HSE06 predicts that SnGe9Si6 (space group P3m1) (+1% uniaxial strain along [0001]) has a calculated electronic band gap of 0.27 eV.
r2SCAN predicts that PbRu₃O₈ (space group Cmmm, no. 65) (-1.5% biaxial strain in the (001) plane, other dimensions held) has a calculated electronic band gap of 0.00 eV.
vdW-DF-cx gives ZnS (space group R3m) a calculated electronic band gap of 2.37 eV. Measurements on ZnS (phase not stated) find a band gap of 3.6 eV (300 K).
HSE06@PBE gives a nanosheet of MoSe₂ (+1.5% biaxial strain in its plane) a calculated electronic band gap of 1.72 eV.
GW (G₀W₀@PBE) predicts that GeTiO₄ (space group F-43m, no. 216) has a calculated electronic band gap of 6.98 eV.
PBE0@PBE predicts that SnO₂ (space group P6₃mc, no. 186) (+4.5% biaxial strain in the (0001) plane) has a calculated electronic band gap of 2.58 eV. As measured, unstrained SnO2 (P42/mnm) has a band gap of 3.6 eV (0 K).
PBE gives CaSrTi₂O₆ (space group P4mm, no. 99) a calculated electronic band gap of 1.79 eV.
HSE06@PBE gives Ge2CO6 (space group C222) (at 7.5 GPa) a calculated electronic band gap of 5.54 eV.
HSE06@PBE gives GeSiO₄ (space group C2/m, no. 12) (on the lattice of HfSiO4) a calculated electronic band gap of 1.75 eV.
HSE06@PBE predicts that SiGe (space group Pmma) has a calculated electronic band gap of 0.85 eV. As measured, Si0.5Ge0.5 (alloy, amorphous) has an optical gap of 1.43 eV (film, hydrogenated a-Si,Ge:H, about 50 at.% Ge, magnetron sputtered, Tauc plot).
PBE gives TlH₂F (space group P4/mmm, no. 123) (on the lattice of InH2F) a calculated electronic band gap of 0.00 eV.
LDA gives HfZrN₂ (space group P4/mmm, no. 123) (-1.5% uniaxial strain along [110]) a calculated electronic band gap of 0.00 eV.
PBE0@PBE gives GaAlO₃ (space group Cm, no. 8) a calculated electronic band gap of 5.41 eV. When GaAlO3 (alloy, R-3c) is measured, the band gap is 6.45 eV (film, XPS energy-loss onset).
HSE06@PBE gives buetschliite (K₂CaC₂O₆) (-1% biaxial strain in the (0001) plane) a calculated electronic band gap of 6.16 eV.
r2SCAN gives MoReTe4 (space group Cm) a calculated electronic band gap of 0.00 eV.
PBE+U predicts that BNbO4 (space group Cmmm) has a calculated electronic band gap of 0.88 eV.
GW (G₀W₀@PBE) predicts that GaAlN2 (space group P3m1) (-0.75% uniaxial strain along [11-20]) has a calculated electronic band gap of 4.47 eV.
PBEsol predicts that AlVSe4 (space group I-4) has a calculated electronic band gap of 0.25 eV.
HSE03 predicts that Tl4Ga4SSe7 (space group Pm) (+1% biaxial strain in the (001) plane) has a calculated electronic band gap of 0.21 eV.
RPBE+SOC gives WPdSi (space group I4mm) (on the lattice of WGeSi) a calculated electronic band gap of 0.00 eV.
LDA predicts that HfSeTe (space group P3m1, no. 156) (+3% uniaxial strain along [1-100]) has a calculated electronic band gap of 0.00 eV.
r2SCAN gives Ge2Si3 (space group R-3m) a calculated electronic band gap of 0.59 eV.
PBEsol predicts that HgZnS₂ (space group R3m, no. 160) has a calculated electronic band gap of 0.35 eV.
HSEsol gives Al₆P₅As (space group Cm, no. 8) a calculated electronic band gap of 2.09 eV.
HSE03 predicts that FeBr₃ (space group R-3, no. 148) (+2.4% biaxial strain in the (0001) plane, other dimensions held) has a calculated electronic band gap of 2.01 eV.
PBEsol predicts that Mn₂Co₃Ni₃ (space group P-4m2, no. 115) has a calculated electronic band gap of 0.00 eV.
r2SCAN predicts that Pt₂Fe₃ (space group I4/mmm, no. 139) has a calculated electronic band gap of 0.00 eV.
RPBE gives Zn₃S₄ (space group Fd-3m, no. 227) (on the lattice of Co3S4) a calculated electronic band gap of 0.00 eV.
LDA predicts that Pb₂ZrTiO₆ (space group Pmm2, no. 25) has a calculated electronic band gap of 2.28 eV.
GW (G₀W₀@LDA) predicts that cubic perovskite CsGeCl₃ has a calculated electronic band gap of 1.87 eV.
GW (G₀W₀@PBE) gives rhombohedral BaTiO3 (space group R3m) (+3% uniaxial strain along [0001]) a calculated electronic band gap of 4.11 eV. Experimentally, unstrained BaTiO3 (tetragonal, P4mm) has a band gap of 3.3 eV.
HSE03 gives a nanosheet of WSSe (on the lattice of PtSSe) a calculated electronic band gap of 0.00 eV.